{"compound": "Bi2Se3", "space_group": "P-3m1", "method": "r2SCAN+rVV10", "maximum phonon frequency [cm^-1]": 184, "mean vibrational frequency [cm^-1]": 103, "Debye temperature from the mean phonon frequency [K]": 197, "width of the largest phonon bandgap [cm^-1]": 0, "E_ZPE [meV/atom]": 19.1, "heat capacity per unit mass at constant volume and 298 K [kJ/(kg K)]": 0.186, "experiment": "Bi2Se3 (R-3m): Debye temperature 182 K (0 K)"}
{"compound": "Sr2TiO4", "space_group": "P21/c", "method": "r2SCAN", "maximum phonon frequency [cm^-1]": 859, "highest zone-center longitudinal optical phonon frequency [cm^-1]": 859, "mean vibrational frequency [cm^-1]": 312, "Debye temperature from the mean phonon frequency [K]": 598, "width of the largest phonon bandgap [cm^-1]": 249, "E_ZPE [meV/atom]": 58.0}
{"compound": "NaLa2RuO6", "space_group": "P21/c", "method": "r2SCAN", "maximum phonon frequency [cm^-1]": 678, "mean vibrational frequency [cm^-1]": 311, "Debye temperature from the mean phonon frequency [K]": 597, "width of the largest phonon bandgap [cm^-1]": 24, "E_ZPE [meV/atom]": 57.9, "heat capacity per unit mass at constant volume and 298 K [kJ/(kg K)]": 0.405}
{"compound": "Sc2Se3", "space_group": "R-3m", "method": "r2SCAN+rVV10", "maximum phonon frequency [cm^-1]": 311, "highest zone-center longitudinal optical phonon frequency [cm^-1]": 309, "mean vibrational frequency [cm^-1]": 167, "Debye temperature from the mean phonon frequency [K]": 320, "width of the largest phonon bandgap [cm^-1]": 24, "E_ZPE [meV/atom]": 31.0}
{"compound": "Ca4YO(BO3)3", "space_group": "Cm", "method": "r2SCAN", "maximum phonon frequency [cm^-1]": 1369, "highest zone-center longitudinal optical phonon frequency [cm^-1]": 1363, "mean vibrational frequency [cm^-1]": 467, "Debye temperature from the mean phonon frequency [K]": 895, "width of the largest phonon bandgap [cm^-1]": 279, "E_ZPE [meV/atom]": 86.8}
{"compound": "CaYBiSe4", "space_group": "P2/m", "method": "r2SCAN+rVV10", "maximum phonon frequency [cm^-1]": 245, "highest zone-center longitudinal optical phonon frequency [cm^-1]": 245, "mean vibrational frequency [cm^-1]": 128, "Debye temperature from the mean phonon frequency [K]": 246, "width of the largest phonon bandgap [cm^-1]": 0, "E_ZPE [meV/atom]": 23.9}
{"compound": "AgTaO3", "space_group": "R-3c", "method": "r2SCAN", "remark": "has imaginary modes", "maximum phonon frequency [cm^-1]": 927}
{"compound": "YZrF7", "space_group": "P21", "method": "r2SCAN", "maximum phonon frequency [cm^-1]": 639, "highest zone-center longitudinal optical phonon frequency [cm^-1]": 638}
{"compound": "Sc3VO6", "space_group": "R-3", "method": "r2SCAN+U", "maximum phonon frequency [cm^-1]": 720, "highest zone-center longitudinal optical phonon frequency [cm^-1]": 714, "mean vibrational frequency [cm^-1]": 371, "Debye temperature from the mean phonon frequency [K]": 712, "width of the largest phonon bandgap [cm^-1]": 16, "E_ZPE [meV/atom]": 69.1}
{"compound": "NdAlO3", "space_group": "R-3c", "method": "r2SCAN", "maximum phonon frequency [cm^-1]": 774, "mean vibrational frequency [cm^-1]": 387, "Debye temperature from the mean phonon frequency [K]": 742, "width of the largest phonon bandgap [cm^-1]": 0, "E_ZPE [meV/atom]": 72.0, "heat capacity per unit mass at constant volume and 298 K [kJ/(kg K)]": 0.418}
{"compound": "Rb2Zn3S4", "space_group": "Ibam", "method": "r2SCAN", "maximum phonon frequency [cm^-1]": 337, "mean vibrational frequency [cm^-1]": 165, "Debye temperature from the mean phonon frequency [K]": 316, "width of the largest phonon bandgap [cm^-1]": 22, "E_ZPE [meV/atom]": 30.7, "heat capacity per unit mass at constant volume and 298 K [kJ/(kg K)]": 0.424}
{"compound": "RbCrCl3", "space_group": "P-1", "method": "r2SCAN+U+rVV10", "maximum phonon frequency [cm^-1]": 337, "highest zone-center longitudinal optical phonon frequency [cm^-1]": 337, "mean vibrational frequency [cm^-1]": 145, "Debye temperature from the mean phonon frequency [K]": 279, "width of the largest phonon bandgap [cm^-1]": 13, "E_ZPE [meV/atom]": 27.0}
{"compound": "L12 FePd3", "method": "r2SCAN", "maximum phonon frequency [cm^-1]": 256, "mean vibrational frequency [cm^-1]": 148, "Debye temperature from the mean phonon frequency [K]": 284, "width of the largest phonon bandgap [cm^-1]": 0, "E_ZPE [meV/atom]": 27.5, "heat capacity per unit mass at constant volume and 298 K [kJ/(kg K)]": 0.254}
{"compound": "RbLuS2", "space_group": "R-3m", "method": "r2SCAN+rVV10", "maximum phonon frequency [cm^-1]": 301, "highest zone-center longitudinal optical phonon frequency [cm^-1]": 301, "mean vibrational frequency [cm^-1]": 163, "Debye temperature from the mean phonon frequency [K]": 313, "width of the largest phonon bandgap [cm^-1]": 40, "E_ZPE [meV/atom]": 30.4}
{"compound": "Fe3TeO8", "space_group": "P2", "method": "r2SCAN+U", "remark": "may be too low, without LO-TO splitting", "maximum phonon frequency [cm^-1]": 746}
{"compound": "BaP2O6", "space_group": "P212121", "method": "r2SCAN", "maximum phonon frequency [cm^-1]": 1335, "mean vibrational frequency [cm^-1]": 495, "Debye temperature from the mean phonon frequency [K]": 949, "width of the largest phonon bandgap [cm^-1]": 75, "E_ZPE [meV/atom]": 92.0, "heat capacity per unit mass at constant volume and 298 K [kJ/(kg K)]": 0.495}
{"compound": "Ag3BiO4", "space_group": "P-43n", "method": "r2SCAN", "remark": "has imaginary modes; may be too low, without LO-TO splitting", "maximum phonon frequency [cm^-1]": 417}
{"compound": "delafossite AgInO2", "method": "r2SCAN", "maximum phonon frequency [cm^-1]": 648, "highest zone-center longitudinal optical phonon frequency [cm^-1]": 641, "mean vibrational frequency [cm^-1]": 288, "Debye temperature from the mean phonon frequency [K]": 552, "width of the largest phonon bandgap [cm^-1]": 49, "E_ZPE [meV/atom]": 53.5}
{"compound": "AgCuAl2Te4", "space_group": "I-4", "method": "r2SCAN+rVV10", "maximum phonon frequency [cm^-1]": 335, "highest zone-center longitudinal optical phonon frequency [cm^-1]": 331, "mean vibrational frequency [cm^-1]": 152, "Debye temperature from the mean phonon frequency [K]": 292, "width of the largest phonon bandgap [cm^-1]": 117, "E_ZPE [meV/atom]": 28.3}
{"compound": "ordered In0.5Ga0.5Br2", "space_group": "P2/c", "method": "r2SCAN+rVV10", "maximum phonon frequency [cm^-1]": 291, "highest zone-center longitudinal optical phonon frequency [cm^-1]": 290}
{"compound": "InTe", "space_group": "R3m", "method": "r2SCAN+rVV10", "maximum phonon frequency [cm^-1]": 206, "mean vibrational frequency [cm^-1]": 107, "Debye temperature from the mean phonon frequency [K]": 205, "width of the largest phonon bandgap [cm^-1]": 33, "E_ZPE [meV/atom]": 19.9, "heat capacity per unit mass at constant volume and 298 K [kJ/(kg K)]": 0.200, "experiment": "InTe (I4/mcm): Debye temperature 169 K (single crystal, calorimetric, T^3 term of the specific heat)"}
{"compound": "Ba2N2I", "space_group": "C2/c", "method": "r2SCAN+rVV10", "maximum phonon frequency [cm^-1]": 1265, "mean vibrational frequency [cm^-1]": 238, "Debye temperature from the mean phonon frequency [K]": 457, "width of the largest phonon bandgap [cm^-1]": 715, "E_ZPE [meV/atom]": 44.3, "heat capacity per unit mass at constant volume and 298 K [kJ/(kg K)]": 0.252}
{"compound": "CuSCN", "space_group": "P63mc", "method": "r2SCAN", "maximum phonon frequency [cm^-1]": 2207, "highest zone-center longitudinal optical phonon frequency [cm^-1]": 2207, "mean vibrational frequency [cm^-1]": 425, "Debye temperature from the mean phonon frequency [K]": 815, "width of the largest phonon bandgap [cm^-1]": 1387, "E_ZPE [meV/atom]": 79.0}
{"compound": "InAsO4", "space_group": "I41/amd", "method": "r2SCAN", "maximum phonon frequency [cm^-1]": 944, "highest zone-center longitudinal optical phonon frequency [cm^-1]": 927, "mean vibrational frequency [cm^-1]": 388, "Debye temperature from the mean phonon frequency [K]": 745, "width of the largest phonon bandgap [cm^-1]": 240, "E_ZPE [meV/atom]": 72.2}
{"compound": "SrAg2SnF8", "space_group": "P2/m", "method": "r2SCAN", "maximum phonon frequency [cm^-1]": 585, "highest zone-center longitudinal optical phonon frequency [cm^-1]": 585, "mean vibrational frequency [cm^-1]": 225, "Debye temperature from the mean phonon frequency [K]": 432, "width of the largest phonon bandgap [cm^-1]": 89, "E_ZPE [meV/atom]": 41.8}
{"compound": "AgSnO(AsO4)", "space_group": "C2/c", "method": "r2SCAN", "maximum phonon frequency [cm^-1]": 895, "highest zone-center longitudinal optical phonon frequency [cm^-1]": 879, "mean vibrational frequency [cm^-1]": 358, "Debye temperature from the mean phonon frequency [K]": 686, "width of the largest phonon bandgap [cm^-1]": 180, "E_ZPE [meV/atom]": 66.5}
{"compound": "BaThBr6", "space_group": "Pmma", "method": "r2SCAN+rVV10", "maximum phonon frequency [cm^-1]": 182, "highest zone-center longitudinal optical phonon frequency [cm^-1]": 182, "mean vibrational frequency [cm^-1]": 103, "Debye temperature from the mean phonon frequency [K]": 197, "width of the largest phonon bandgap [cm^-1]": 0, "E_ZPE [meV/atom]": 19.1}
{"compound": "ScNiSi", "space_group": "Pnma", "method": "r2SCAN", "maximum phonon frequency [cm^-1]": 397, "mean vibrational frequency [cm^-1]": 230, "Debye temperature from the mean phonon frequency [K]": 441, "width of the largest phonon bandgap [cm^-1]": 25, "E_ZPE [meV/atom]": 42.8, "heat capacity per unit mass at constant volume and 298 K [kJ/(kg K)]": 0.508}
{"compound": "CsW3Br3Cl4", "space_group": "P-31c", "method": "r2SCAN+U+rVV10", "maximum phonon frequency [cm^-1]": 327, "mean vibrational frequency [cm^-1]": 159, "Debye temperature from the mean phonon frequency [K]": 306, "width of the largest phonon bandgap [cm^-1]": 37, "E_ZPE [meV/atom]": 29.7, "heat capacity per unit mass at constant volume and 298 K [kJ/(kg K)]": 0.242}
{"compound": "SrMgSi2", "space_group": "Pnma", "method": "r2SCAN", "maximum phonon frequency [cm^-1]": 435, "mean vibrational frequency [cm^-1]": 209, "Debye temperature from the mean phonon frequency [K]": 400, "width of the largest phonon bandgap [cm^-1]": 38, "E_ZPE [meV/atom]": 38.8, "heat capacity per unit mass at constant volume and 298 K [kJ/(kg K)]": 0.539}
{"compound": "purple plague (AuAl2)", "method": "r2SCAN", "maximum phonon frequency [cm^-1]": 326, "mean vibrational frequency [cm^-1]": 204, "Debye temperature from the mean phonon frequency [K]": 391, "width of the largest phonon bandgap [cm^-1]": 85, "E_ZPE [meV/atom]": 37.9, "heat capacity per unit mass at constant volume and 298 K [kJ/(kg K)]": 0.272, "experiment": "Debye temperature 192 K (from 197Au recoil-free fraction, Mössbauer recoil-free fraction)"}
{"compound": "Ga2TeS4", "space_group": "I4/m", "method": "r2SCAN+rVV10", "maximum phonon frequency [cm^-1]": 407, "mean vibrational frequency [cm^-1]": 210, "Debye temperature from the mean phonon frequency [K]": 402, "width of the largest phonon bandgap [cm^-1]": 39, "E_ZPE [meV/atom]": 39.0, "heat capacity per unit mass at constant volume and 298 K [kJ/(kg K)]": 0.398}